DFT results

r2SCAN+D4 run on In2PAs in Cm finished: calculated widest gap near the Fermi level = 0.572 eV, calculated gap between filled and empty levels = 0.572 eV
AM05 run on CdZnSnSe4 in I-4 finished: calculated widest gap near the Fermi level = 0.902 eV, calculated gap between filled and empty levels = 0.902 eV
DD-RSH-CAM run on La2OS2 in Ibam finished: calculated widest gap near the Fermi level = 2.271 eV, calculated gap between filled and empty levels = 2.271 eV
HISS run on AlPtTcTi in F-43m, neutral antisite titanium on the platinum sublattice (Ti_Pt), 32-atom supercell finished: calculated widest gap near the Fermi level = 0.622 eV, calculated gap between filled and empty levels = 0.622 eV
HSE06+D3(BJ) run on CaOBr in C2/m, neutral H interstitial, 24-atom cell finished: calculated widest gap near the Fermi level = 4.836 eV, calculated gap between filled and empty levels = 0.000 eV, net spin moment of the cell = 1 μB, largest spin moment on one atom = 0.149 μB
AM05 run on Hg2NaRbBr6 in R-3, indium incorporated on the mercury sublattice (In_Hg), on 1 of 8 sublattice sites finished: calculated widest gap near the Fermi level = 2.517 eV, calculated gap between filled and empty levels = 0.000 eV
LDA run on Ga2In2S3Te in P3m1, neutral vacant indium site (Va_In) (site 1 of 2), 32-atom supercell finished: calculated widest gap near the Fermi level = 0.529 eV, calculated gap between filled and empty levels = 0.000 eV
HSE06 run on SnZrHfS6, ultrathin sheet finished: calculated widest gap near the Fermi level = 1.650 eV, calculated gap between filled and empty levels = 1.650 eV
r2SCAN run on Nb2Ba2O7 in C2/m finished: calculated widest gap near the Fermi level = 4.811 eV, calculated gap between filled and empty levels = 4.811 eV
HSE06 run on Sr3SiO in Pnma finished: calculated widest gap near the Fermi level = 0.757 eV, calculated gap between filled and empty levels = 0.757 eV; vs observed: band gap = 0.84 eV (powder, diffuse reflectance)
r2SCAN run on alpha-TeVO4 in P21/c, indium incorporated on the vanadium sublattice (In_V), on 1 of 8 sublattice sites (remark: doubtful) finished: calculated widest gap near the Fermi level = 1.046 eV
HSE06 run on Zn3CdSTe3 in Pm, neutral antisite sulfur on the tellurium sublattice (S_Te) (site 1 of 3), 32-atom supercell finished: calculated widest gap near the Fermi level = 1.676 eV, calculated gap between filled and empty levels = 1.676 eV
HSE06+D3(BJ) run on Bi2Sb4Te9 in P3m1, tin incorporated on the antimony sublattice (Sn_Sb) (site 2 of 4), on 1 of 12 sublattice sites finished: calculated widest gap near the Fermi level = 0.437 eV, calculated gap between filled and empty levels = 0.000 eV
r2SCAN run on Ga2In2P3As in Cm, lead incorporated on the indium sublattice (Pb_In) (next to 4 P), on 1 of 8 sublattice sites (remark: doubtful) finished: calculated widest gap near the Fermi level = 0.338 eV
r2SCAN run on AgHg2GaSe4 in I-42m, neutral Hg vacancy, 32-atom cell finished: calculated widest gap near the Fermi level = 0.394 eV, calculated gap between filled and empty levels = 0.000 eV
r2SCAN+rVV10 run on SnMn2S4 in Cmmm finished: calculated widest gap near the Fermi level = 0.589 eV, calculated gap between filled and empty levels = 0.589 eV